Computed values

According to rSCAN, a neutral H interstitial in antifluorite Li2S (Fm-3m) (48-atom cell) (remark: doubtful: differences from other cells or methods may come from unequal k-meshes, smearings or other settings) has a max. atomic spin moment m_s of 0.215 μB.

At the r²SCAN level, a neutral Ge vacancy in SnGe2Si3N8 (C2) (28-atom cell) (remark: doubtful) shows a max. atomic spin moment m_s of 0.566 μB.

According to PBEsol, a (001) slab of orthorhombic chromium monoboride (11.6 Å thick) (remark: doubtful: differences from other cells or methods may come from unequal k-meshes, smearings or other settings) has a max. atomic spin moment m_s of 1.062 μB.

According to PBEsol, a (100) slab of FeSr2O3Cl (#129) (3.9 Å thick) (remark: not the ground state; doubtful: differences from other cells or methods may come from unequal k-meshes, smearings or other settings) has a max. atomic spin moment m_s of 3.430 μB.

According to PBEsol, ScRuBi2O6 (#146) has a max. atomic spin moment m_s of 0.742 μB.

According to r²SCAN, the neutral vacancy in hexagonal diamond (carbon) (72 atoms per supercell) has a max. atomic spin moment m_s of 0.328 μB.

According to HSE06, a (001) slab of monoclinic nickel(II) tungstate (4.9 Å thick) has a max. atomic spin moment m_s of 1.724 μB.

At the r²SCAN level, MnCs2H3F3 (#42) shows a max. atomic spin moment m_s of 2.866 μB.

According to revTPSS, α-iron(II) sulfate has a max. atomic spin moment m_s of 3.621 μB. In experiments on it, the ordered moment is 4.1 μB (CrVO4 type, for Fe).

According to PBE+U, CsNiCl3 (P63/mmc) has a max. atomic spin moment m_s of 1.743 μB. Experimentally, it has an ordered moment of 1.05 μB (for Ni, extrapolated to 0 K).

At the PBE level, a P-for-Te substitution (site 4 of 5) in Zn2Pb4SeTe5 (#6) (with 10% phosphorus) shows a max. atomic spin moment m_s of 0.210 μB.

At the PBEsol level, AgCrSe2 (R3m) shows a max. atomic spin moment m_s of 2.926 μB. In experiments on AgCrSe2 (R3m), the ordered moment is 2.53 μB (for Cr, at 1.5 K, by neutron diffraction, on a powder).

At the r2SCAN+rVV10 level, NiTiY2O6 (#14) shows a max. atomic spin moment m_s of 1.637 μB.

According to PBEsol, a (11-20) slab of MnFeSSe (#160) (3.5 Å thick) has a max. atomic spin moment m_s of 3.172 μB.

According to PBE, a neutral H interstitial in CsBr (I4/mmm) (under -1.5% of biaxial strain in the (001) plane, 32-atom cell) (remark: doubtful) has a max. atomic spin moment m_s of 0.800 μB.

According to PBEsol, O substituting for F in CdF2 (I4/mmm) (under -1.2% of biaxial strain in the (001) plane, 6.25% O) (remark: doubtful) has a max. atomic spin moment m_s of 0.666 μB.

At the PBE level, Nb substituting for Zr in AuBe5-type ZrNi5 (F-43m) (1 in 4) shows a max. atomic spin moment m_s of 0.037 μB.

According to PBE, an Al-for-Zr substitution (4-fold site) in zirconium(IV) nitride (Zr3N4) (#227) (with 16.7% aluminum) has a max. atomic spin moment m_s of 0.115 μB.

According to PBEsol, a neutral Pt vacancy in PtCuNi (F-43m) (24-atom cell) has a max. atomic spin moment m_s of 0.946 μB.

According to SCAN, TaVO4 (#109) has a max. atomic spin moment m_s of 1.801 μB.

At the PBE level, CrNaSe2 (#166) shows a max. atomic spin moment m_s of 3.399 μB. In the lab, it shows an ordered moment of 2.3 μB (for Cr, neutron diffraction).

According to PBE, a neutral Nb vacancy in B-niobium(V) oxide (28 atoms per supercell) (remark: doubtful) has a max. atomic spin moment m_s of 1.196 μB.

At the vdW-DF2 level, MnNaSb (#129) shows a max. atomic spin moment m_s of 3.834 μB. Measurements on it find an ordered moment of 4.08 μB (for Mn, at 24 K, by neutron diffraction).

At the PBEsol level, a (0001) slab of gadolinia (Gd2O3) (#167) (7.5 Å thick) shows a max. atomic spin moment m_s of 6.778 μB.

According to rev-vdW-DF2, chromium oxybromide (CrOBr) (#59) has a max. atomic spin moment m_s of 2.839 μB.

According to LDA, IrTiBr6 (#5) has a max. atomic spin moment m_s of 0.732 μB.

At the PBE level, a neutral H interstitial in w-BN (P63mc) (under +2.4% of biaxial strain in the (0001) plane, 48-atom cell) (remark: doubtful) shows a max. atomic spin moment m_s of 0.354 μB.

According to r2SCAN+D3(BJ), a neutral Al vacancy (site 5 of 8) in Al8P7As (#160) (48 atoms per supercell) has a max. atomic spin moment m_s of 0.319 μB.

At the PBE level, a (10-10) slab of FeMnTe2 (#164) (7.2 Å thick) shows a max. atomic spin moment m_s of 3.524 μB.

According to HSE06, double perovskite Ba2MnMoO6 (Fm-3m) has a max. atomic spin moment m_s of 4.540 μB. Experimentally, it has an ordered moment of 3.87 μB (for Mn, in a non-collinear model, at 1.5 K, by neutron diffraction, on a powder).

According to r²SCAN, a two-dimensional structure of GeCr2SiTe6 (#146) (1-layer-thick film) has a max. atomic spin moment m_s of 3.001 μB.

According to LDA, CrSiTe3 (R-3) has a max. atomic spin moment m_s of 3.448 μB. In experiments on CrSiTe3 (R-3), the ordered moment is 2.86 μB (layered rhombohedral, single crystal, for Cr, 2 K, dc magnetization).